crystal  symmetry  system  method  remark  result  measured
ScNbNi₂Sn₂(213)  I4̄2d, no. 122  without spin polarization  r²SCAN  may be polar  surface energy 2.06 J/m²  -
Pb₃TiO₅  P2₁, no. 4  -  HSEsol  -  net magnetic moment μ 0.00 μB per atom  -
La2Zn2O5  Pnma  -  HSE06  -  theoretical electronic band gap 3.54 eV  -
Ca2Pd3Ge  R-3m  (01-12) surface  r²SCAN+rVV10  -  surface energy 1.22 J/m²  -
Tb₂Ni₂Sn(201)  P4/mbm, no. 127  without spin polarization  r²SCAN  -  vacuum work function 3.62 eV  -
LuVO4  Cmcm  -  r²SCAN  -  volume per atom 14.3 Å3/atom  LuVO4 (I41/amd): volume 12.80 Å³/atom (298 K, diffraction)
Ta₂VOs  Fm3̄m, no. 225  -  r²SCAN  -  density ρ 15.95 g/cm³; E_hull (compound itself excluded from the hull) 9 meV atom⁻¹; E_coh 7.56 eV atom⁻¹; density of states at the Fermi energy 0.45 per eV per atom  -
Al₂Ge₂O₇  C2/c, no. 15  -  G0W0 from r²SCAN  -  theoretical G0W0 band gap 7.01 eV  -
Zr2Pd2Au  Cmcm  neutral Pd vacancy, Pd-rich  r²SCAN  -  defect formation energy 2.23 eV  -
ordered CdSnAs₁.₅P₀.₅(100)  C2, no. 5  -  r²SCAN  -  surface energy 0.62 J/m²  -
LuTiO₃  Pnma, no. 62  -  r²SCAN+U  -  theoretical electronic band gap 1.27 eV  -
Gd2OsAg  Fm-3m  -  r²SCAN  -  G 34 GPa; Young's modulus E 91 GPa  -
Bi12SnO20  I23  Mn on Sn's site  the study of a defect in HSE06 (with r²SCAN's lattice and size correction)  -  EC − ED (HSE06) 1.65 eV; HSE06 acceptor ionisation energy of the defect, measured from the top of the valence band 1.97 eV; deepest defect transition level measured from the nearer of the VBM and CBM (HSE06) 1.65 eV  -
YTiSbO₆  P312, no. 149  -  r²SCAN  -  E_f -2.84 eV atom⁻¹  -
In₇NbSe₂₀  P1, no. 1  -  r²SCAN+rVV10  -  incompressibility 17 GPa  -
Nb₂Te₂S  P2₁/m, no. 11  -  r²SCAN  -  incompressibility 27 GPa  -
NiZr3N3  P4/mmm  (001) surface, sites: 1  RPA, on RPBE's structures  -  E_ads(H) from the RPA -0.17 eV  -
lithium cadmium vanadate  Cmcm, no. 63  -  r²SCAN  -  volume per atom 12.3 Å3/atom  -
YPdSi(021)  Pmmn, no. 59  -  the study of adsorption in BEEF-vdW (on RPBE's structures)  -  Bayesian error estimate σ for the adsorption energy of oxygen (BEEF-vdW) 0.31 eV  -
n = 3 Ruddlesden–Popper Sr₄Ti₃O₁₀  -  Y atom occupying a Ti lattice site  r²SCAN, against HSE06's band edges  -  position of the defect's donor level below E_CBM 2.63 eV; acceptor level position above Ev 0.73 eV; trap depth of the deepest defect level, relative to the nearest band edge 0.73 eV  -
AgAlTeS  Cc  -  derived from HSE06, and from the study of doping limits (r²SCAN, against HSE06's band edges)  -  energy span from the hole-doping limit to the electron-doping limit 1.27 eV  -
Ba₆Ca₇  R3̄m, no. 166  -  PBEsol  -  G 6 GPa; Young's modulus E 16 GPa  -
HgIn₄Te₃(101̄)  P2/c, no. 13  -  r²SCAN  -  adsorption energy of intact H₂O (r²SCAN) -0.40 eV  -
Cu3Mo2O9  P-1  -  r²SCAN  -  mass loss as O₂ in the first decomposition step 3.0 %  -
La₃YO₆(111)  Ia3̄, no. 206  -  the study of adsorption in HSE06+D4 (starting from r²SCAN's structures)  -  HSE06-D4 adsorption energy of OH 0.89 eV  -
ordered Mg₀.₈Zn₀.₂Se  Cmc2₁, no. 36  -  r²SCAN+rVV10  -  density ρ 3.66 g/cm³; E_hull (compound itself excluded from the hull) 19 meV atom⁻¹; E_coh 3.56 eV atom⁻¹  -
SrZn₁₁  I4₁/amd, no. 141  -  r²SCAN  -  volume per atom 15.9 Å3/atom  volume 16.61 Å³/atom (298 K, diffraction)
Ti₂Ni₃Rh₃(112)  Pmmm, no. 47  -  r²SCAN  on (112), O next to Ni and Ti, H to Rh and Ti  r²SCAN co-adsorption energy of adjacent H₂O fragments -2.29 eV  -
ordered Ba₁.₅Ca₀.₅PbO₄  Pm, no. 6  -  r²SCAN  -  theoretical smallest direct band-gap energy Eg,dir 1.96 eV  -
LiY₃Ga₂  P3̄m1, no. 164  -  r²SCAN  -  incompressibility 58 GPa  -
Sc₄As₃(111)  I4̄3d, no. 220  -  r²SCAN  -  surface energy 1.28 J/m²  -
MgPd₆In  I4mm, no. 107  -  r²SCAN  -  average energy of a set of vacancies 1.11 eV  -